Calculated properties

With HSE06+D3(BJ), we obtain for P<sub>2</sub>Se<sub>3</sub> in P-3m1, no. 164 a theoretical E<sub>g</sub> of 0.37 eV.

Calculations on Cd<sub>3</sub>SbCl<sub>3</sub> in Pm, no. 6 with GW (G0W0 from r2SCAN) yield a theoretical E<sub>g</sub> of 1.73 eV.

Calculations on HSbS<sub>2</sub> in C2/m, no. 12 with r2SCAN+D3(BJ) yield an electron band mass of 0.41 m0.

Calculations on ZnPtIrTa in I-4m2, no. 119 with PET-OMat-S (machine-learned potential) yield a shear modulus (VRH average) of 88.58 GPa, a Young's modulus (Voigt–Reuss–Hill average) of 235.7 GPa, an elastic stiffness coefficient c<sub>11</sub> of 291.8 GPa, an elastic stiffness coefficient c<sub>12</sub> of 213.5 GPa, an elastic stiffness coefficient c<sub>13</sub> of 172.7 GPa and an elastic stiffness coefficient c<sub>33</sub> of 393.0 GPa.

Calculations on BeCaSi<sub>2</sub>As<sub>4</sub> in I-4, no. 82 with r²SCAN yield a volume of 22.9 Å³/atom.

With PBEsol, we obtain for Ga<sub>3</sub>PdSr<sub>2</sub> in Pmm2, no. 25 (remark: doubtful: it relaxed to a cell whose proportions differ from the given one's by over 8%) a bulk modulus K of 46 GPa.

Calculations on ordered Ba<sub>0.5</sub>Sr<sub>0.25</sub>Ca<sub>0.25</sub>CO<sub>3</sub> in Pm, no. 6 with HSE06 yield a theoretical E<sub>g</sub> of 6.49 eV.

Calculations on AgCaSCl in R-3m, no. 166 with HSE06+D3 yield a lowest zone-center optical phonon frequency (negative if imaginary) of 53.33 cm^-1.

With BEEF-vdW, we obtain for Zn<sub>3</sub>BeTe<sub>4</sub> in P-43m, no. 215 an E<sub>f</sub> of -0.43 eV per atom.

With r²SCAN, we obtain for ZnTeO4 in P2/c (at 4 GPa) a volume of 10.9 Å³/atom.

With r²SCAN, we obtain for HfBaS<sub>3</sub> in R-3c, no. 167 a volume of 24.7 Å³/atom.

With HSE06, we obtain for Sr<sub>3</sub>Ba<sub>3</sub>S<sub>2</sub>Se<sub>4</sub> in Cm, no. 8 a density ρ of 4.489 g/cc, an average nearest-neighbor distance of 3.156 angstrom, a length of lattice vector a of 23.45 angstrom, a cell length b of 4.510 angstrom, a unit-cell parameter c of 7.827 angstrom and an angle between the a and c axes of the conventional cell of 109.5 degrees.

Calculations on NaCl-type ScAs with r²SCAN yield a volume of 20.6 Å³/atom. Experiment gives it a volume of 20.39 Å³/atom (diffraction).

Calculations on ordered PbS<sub>0.75</sub>Se<sub>0.25</sub> in I4/mmm, no. 139 with r2SCAN+SOC yield a volume of 27.2 Å³/atom.

Calculations on Al<sub>2</sub>GeS in I-42d, no. 122 (-1.5% (110) biaxial strain) with PBE0+SOC yield a volume of 21.5 Å³/atom.

With BEEF-vdW, we obtain for CaNa<sub>2</sub>Cl<sub>4</sub> in Cmmm, no. 65 a lowest zone-center optical phonon frequency (negative if imaginary) of -73.12 cm^-1.

With MACE-MPA-0 (machine-learned potential), we obtain for AlAgS<sub>2</sub> in P4<sub>2</sub>/m, no. 84 a volume of 30.2 Å³/atom. Experimentally, AlAgS2 (P3m1) has a volume of 18.14 Å³/atom (diffraction).

With SOGGA11, we obtain for Mg2SeTe in R-3m (-0.5% uniaxial strain along [1-100]) an energy difference ΔE with respect to the unstrained lattice of 0.192 meV atom⁻¹ and a stress along the uniaxial loading direction (positive for tension) of -0.433 GPa.

Calculations on RuIrO4 in Cmmm with r²SCAN yield a density of states N(E) averaged over approximately E<sub>F</sub> ± 0.2 eV of 0.438 states/eV per atom.

Calculations on Sc<sub>3</sub>Te<sub>2</sub>S<sub>2</sub> in C2/m, no. 12 with PET-OMat-S (machine-learned potential) yield an E<sub>f</sub> of -1.57 eV per atom.

With BLYP, we obtain for Al<sub>3</sub>PdRh<sub>2</sub>Zr<sub>3</sub> in P-62m, no. 189 a density of states N(E) averaged over approximately E<sub>F</sub> ± 0.2 eV of 0.555 states/eV per atom.

With PBEsol, we obtain for Ni<sub>3</sub>Hf in Pm-3m, no. 221 (cell parameters taken from HfIr<sub>3</sub>) a magnetic moment of 0.00 μB/atom.

Calculations on Al<sub>3</sub>ZnY<sub>3</sub>Si<sub>2</sub> in P-62m, no. 189 with r²SCAN yield an E<sub>f</sub> of -0.65 eV per atom.

Calculations on 2H-MoTe<sub>2</sub> in P6<sub>3</sub>/mmc, no. 194 (-2% (0001) biaxial strain) with DD-r2SCANH yield a theoretical smallest valence-to-conduction band gap at the same k-point of 1.526 eV. As measured, MoTe2 (P63/mmc) has a smallest direct gap of 1.06 eV (roughly, as the A exciton's energy, at an unstated temperature, by spectroscopic ellipsometry, on exfoliated multilayer flakes).